Calculated properties

Crystal & Symmetry & System & experiment & Theory & Calculated band gap [eV] \\
\hline
Ge1 O4 Zn2 & #122 & - & Ge1 O4 Zn2 (R-3): band gap = 4.4 eV (powder, diffuse reflectance) & DD-PBE0 & 4.59 \\
(010) C4 Hf1 Mo1 Ti2 surface & #12 & 6.2 Å thick film & - & HSE06 & 0.00 \\